Simulation summary

| formula | symmetry | method | remark | isotropic shear modulus [GPa] | isotropic Young's modulus [GPa] | isotropic Poisson's ratio | elastic constant C11 [GPa] | elastic constant C12 [GPa] | elastic constant C13 [GPa] | experiment |
|---|---|---|---|---|---|---|---|---|---|---|
| Pb$_2$KCl$_5$ | P2$_1$/c, #14 | revPBE+D3 | it relaxed far from the starting structure | 12.0 | 31.1 | 0.292 | 42.8 | 19.7 | 19.6 | shear modulus = 14.3 GPa (monoclinic, G66 component), Young's modulus = 29.9 GPa (E1, approximate) |
| cubic Laves phase Al$_2$La | - | GGA-PBEsol | - | 47.6 | 117 | 0.227 | 147 | 33.9 | 33.9 | C11 = 144 GPa |
| CrAs | Pnma | r2SCAN+D4 | - | 69.6 | 172 | 0.233 | 188 | 74.1 | 73.4 | - |
| MgO | - | HSE | - | 133 | 315 | 0.186 | 306 | 97.6 | 97.6 | shear modulus = 130.2 GPa (periclase (rocksalt), 298 K, adiabatic), Young's modulus = 300 GPa (cubic, polycrystal, 293 K), Poisson's ratio = 0.18 (rock salt, 293 K), C11 = 297.1 GPa (rock salt, single crystal, 293 K), C12 = 94 GPa |
| rock-salt PbTe | - | BLYP | - | 21.1 | 52.0 | 0.232 | 81.8 | 7.5 | 7.5 | shear modulus = 22 GPa (cubic, polycrystal, 293 K, isotropic average from single-crystal data), Young's modulus = 58 GPa, Poisson's ratio = 0.26, C11 = 107.95 GPa (altaite, 298 K), C12 = 7 GPa (single crystal, 300 K) |
| ceria (CeO$_2$) | - | r2SCAN+D4 | - | 80.0 | 211 | 0.319 | 368 | 107 | 107 | shear modulus = 82.7 GPa (cubic fluorite, ceramic, ultrasonic shear sound speed and XRD density), Young's modulus = 249 GPa (fluorite, polycrystal, 298 K), Poisson's ratio = 0.311 (cubic), C11 = 403 GPa (fluorite, single crystal, 298 K), C12 = 105 GPa (Brillouin scattering) |
| orthorhombic gadolinium orthoferrite | - | revPBE | - | 65.8 | 173 | 0.314 | 240 | 126 | 113 | - |
| MAX-phase Ti$_2$GeC | - | r2SCAN+D4 | - | 117 | 285 | 0.220 | 310 | 83.7 | 105 | - |